titanium(IV) oxide(B) (C2/m), +0.5% axial strain in the [001] direction by rigid-ion Morse (force field) (remark: doubtful: it relaxed to a cell whose proportions differ from the given one's by over 8%) => volume per atom 12.3 Å3/atom; vs measured: unstrained TiO2 (P42/mnm): volume = 10.41 Å³/atom (diffraction)
GaInS3 (P63/mmc) by LDA => volume per atom 20.6 Å3/atom
Cd4Mg2S3Se3 (P3m1) by SevenNet-0 (machine-learned potential) => volume per atom 27.1 Å3/atom
BaCuZnAl (R3m) by PBEsol => volume per atom 23.2 Å3/atom
Ta2WCN2 (Cm) by PET-MAD-S 1.6 (machine-learned potential) => volume per atom 10.7 Å3/atom
Y2CS (R3m) by PBEsol => volume per atom 18.5 Å3/atom
WMoTe4 (R3m) by r2SCAN+rVV10 => volume per atom 25.9 Å3/atom
TiSrBaS4 (P21/m) by MACE-MPA-0 (machine-learned potential) => volume per atom 28.2 Å3/atom
Cu2ScYTe4 (P2/m) by PBEsol => volume per atom 26.0 Å3/atom
Sn2S (P63/mmc) by LDA => volume per atom 22.9 Å3/atom
Cu3RuTi4 (P4mm) by r2SCAN-L => volume per atom 14.5 Å3/atom
Ni6Ge2Si (P-6) by PBEsol => volume per atom 11.3 Å3/atom
Sn2PtFeNb2 (I-42d), +3% equibiaxial strain in (100) by r2SCANh => volume per atom 19.4 Å3/atom
ordered BeSiP0.5Sb1.5 (C2) by r2SCAN => volume per atom 22.3 Å3/atom
NiIrFeV (P-1) by PBEsol (remark: doubtful) => volume per atom 11.9 Å3/atom
GaAl3N2P2 (Pm) by LDA => volume per atom 14.6 Å3/atom
PbTiBa2O6 (Amm2) by HSE06 => volume per atom 14.4 Å3/atom
Zr2Fe2Al (C2/m) by PBEsol => volume per atom 15.7 Å3/atom
Cu2Al2Te3Se (C2) by r2SCAN+D3(BJ)-ATM => volume per atom 25.5 Å3/atom
rutile GeO2 (P42/mnm) by SG4 => volume per atom 9.4 Å3/atom; vs measured: volume = 9.26 Å³/atom (diffraction)
B1 scandium(III) nitride, -3% equibiaxial strain in (110) by r2SCAN => volume per atom 10.9 Å3/atom; vs measured: unstrained ScN (Fm-3m): volume = 11.46 Å³/atom (diffraction)
GaY2Lu3N6 (P-6m2) by PBEsol => volume per atom 15.2 Å3/atom
In7PAs6 (R3m) by GFN1-xTB (tight binding) => volume per atom 27.9 Å3/atom
Ba2InAsO6 (Fm-3m) by r2SCAN => volume per atom 13.2 Å3/atom
RhV8 (I4/mmm), +1.2% axial strain in the [001] direction by PBEsol => volume per atom 13.0 Å3/atom
Al4Ru5W (P4/mmm) by WC => volume per atom 13.6 Å3/atom
Zn4SSe2Te (I-4) by PET-OMat-S (machine-learned potential) => volume per atom 24.1 Å3/atom
Cd2MgO3 (P-3m1) by r2SCAN => volume per atom 11.9 Å3/atom
half-Heusler BiCaAu by HSE06 => volume per atom 27.5 Å3/atom; vs measured: volume = 26.80 Å³/atom (diffraction)
PtPd2Nb (I4/mmm) by HISS => volume per atom 15.1 Å3/atom
ordered Mg0.5Cd0.5Se0.5S0.5 (P1) by PBEsol => volume per atom 24.6 Å3/atom
HfPtCuIn (F-43m) by PET-OMAD-S (machine-learned potential) => volume per atom 16.7 Å3/atom